TbOCl in P4/nmm, tetragonal, (001)-oriented surface
functional: r²SCAN
remark: 4f levels left out
ionization energy: 7.76 eV

Nb5TcNi2B6 in Amm2, orthorhombic
functional: r²SCAN
shear modulus: 194 GPa
Young's modulus: 473 GPa

ordered NaIn0.5Al0.5Sn2 in P2_1, monoclinic
functional: HSE06
computed least direct gap: 0.96 eV

YNbO4 in P2/c, monoclinic
functional: r²SCAN
volume: 12.2 Å³/atom
experiment: YNbO4 (C2/c): volume 12.36 Å³/atom (diffraction)

MgAu2O4 in I4_1/a, tetragonal, (101)-oriented surface
functional: r²SCAN
surface energy: 1.62 J/m2

Cs2TiSnW2O8(AsO4)2 in P1, triclinic
functional: r²SCAN
net moment: 0.00 μB/atom

Lu2CrTh3O12 in Cmmm, orthorhombic
functional: r²SCAN
volume: 13.7 Å³/atom

Cs2CaSnCl6 in P4, tetragonal
functional: r2SCAN+rVV10
density: 3.28 g/cm³
energy above competing phases: 23 meV/atom
cohesive energy: 3.70 eV/atom

ErYSe2 in P4/mmm, tetragonal, spin-orbit: if heavy
functional: phonons alone in r2SCAN, at 300 K
phonon-limited resistivity at 300 K: 39.04 μΩ cm
mean free path of electrons at 300 K in r2SCAN, with any correction for spin-orbit coupling: 2.8 nm

Cs2RbTa3O6(BO3)2 in Amm2, orthorhombic
functional: HSE06
computed band gap: 4.19 eV

ordered CsW1.5Mo1.5Te1.5Se1.5 in P-6, hexagonal
functional: G0W0 from r2SCAN (with r2SCAN's spin-orbit coupling added)
computed least direct gap by G0W0 with spin-orbit coupling: 0.62 eV
computed excess of the least direct gap over the band gap by G0W0 with spin-orbit coupling: 0.13 eV

CaNb2O6 in P-3, trigonal, gap: HSE06, wavelength: 589, thickness: 500
functional: r2SCAN with independent particles and HSE06's gap, at long wavelengths
long-wave refractive index by independent particles: 2.05
long-wave birefringence by independent particles: 0.225
experiment: CaNb2O6 (fersmite, Pbcn): refractive index 2.07 (at 589 nm, least principal value, natural mineral, about 6 wt% rare-earth oxides and 2 wt% TiO2)